Experiment gives MnPd (Pm-3m) a volume of 15.63 Å³/atom (diffraction). With GGA-PBEsol, we obtain for B2 MnPd in Pm-3m (remark: not the ground state) a volume of 14 Å³ per atom.
Calculations on tetragonal SrCuHfO4 in I4mm (at 5 GPa) with GGA-PBEsol yield a lattice constant a of 3.729 Å, a lattice constant c of 11.85 Å, a density of 7.933 g/cm³, a mean distance to the nearest neighbour of 2.031 Å, a shortest distance from O to its first shell of neighbours of 1.865 Å and a longest distance from O to its first shell of neighbours of 2.076 Å.
Calculations on K3CoF6 in Fm-3m (+4.5% biaxial strain in the (001) plane, other dimensions held) with GGA-PBE yield a net magnetic moment of 0.4 μB per atom.
With LAK, we obtain for tetragonal SrAl2NbO6 in I-42m (remark: doubtful: it includes the strain energy of another functional's geometry) a formation energy of -3.0 eV per atom.
With DFT-LDA, we obtain for Nb3AsP2 in Cc an energy relative to the C2 order of 1.615 meV/atom.
Calculations on Ga4ISe2S in Cm with GGA-PBE (remark: doubtful) yield a density of 4.365 g/cm³, a lattice constant c of 8.336 Å, a β of the conventional cell of 131.8 ° and a mean distance from the Ga site to its first shell of neighbours of 3.303 Å.
In the lab, ZrSiO4 (I41/amd) shows a volume of 10.99 Å³/atom (diffraction). With BLYP, we obtain for ZrSiO4 in Cmmm a volume of 11 Å³ per atom.
Calculations on rhombohedral RuCo3GeSi3 in R3 ((0001) in-plane biaxial strain of +0.75%) with PET-OMat-S (machine-learned potential) yield a volume of 12 Å³ per atom.
Calculations on monoclinic PtPdSe2S2 in P2_1 with HSE yield a theoretical smallest direct gap of 1.643 eV.
With DFT-LDA, we obtain for a sheet of ZrNBr (+1% biaxial strain in its plane) an ionization potential of 6.6 eV.
Experimentally, Ba2BiSbO6 (R-3) has a volume of 15.66 Å³/atom (diffraction). Calculations on rhombohedral Ba2BiSbO6 in R-3 with r²SCAN yield a volume of 16 Å³ per atom.
Calculations on orthorhombic ordered PbS0.5Se0.5 in Imma with GGA-PBE yield a volume of 29 Å³ per atom.
Calculations on tetragonal ZnSn3O4 in P4mm with rev-vdW-DF2 yield a density of 5.699 g/cm³, a mean distance to the nearest neighbour of 2.157 Å, a lattice constant a of 3.869 Å, a lattice constant c of 9.451 Å and a mean distance from the Zn site to its 4 nearest neighbours of 2.007 Å.
With GGA-PBEsol, we obtain for HfNbO4 in P-4m2 (+1% uniaxial strain along [001]) a theoretical band gap of 0.0 eV.
Calculations on Sr2Hg4TlIn in R-3m (-1.2% uniaxial strain along [0001]) with GGA-PBE yield a volume of 29 Å³ per atom.
Calculations on Ba2SrZr3O9 in Pmm2 with MACE-MPA-0 (machine-learned potential) yield a volume of 15 Å³ per atom.